Computed values

## MnRhSb [P4/nmm, tetragonal]
r2SCAN results
average volume per atom: 18.4 Å³/atom
lab value: MnRhSb (F-43m): volume 19.34 Å³/atom (diffraction)

## Fe3Co9Al4 [Pm-3m, cubic]
r2SCAN results
average volume per atom: 11.4 Å³/atom

## CaY6ThC10 [Pm, monoclinic]
r2SCAN results
average volume per atom: 16.5 Å³/atom

## Y5W6O26 [P-1, triclinic]
r²SCAN+U results
average volume per atom: 14.4 Å³/atom

## Li15MnO8 [Pm, monoclinic]
r2SCAN results
average volume per atom: 8.4 Å³/atom

## ThPtSn [F-43m]
r2SCAN results
average volume per atom: 26.2 Å³/atom

## Li2PtSn [F-43m, cubic]
r2SCAN results
average volume per atom: 15.7 Å³/atom

## CsUO3 [Pm-3m]
r2SCAN results
average volume per atom: 16.9 Å³/atom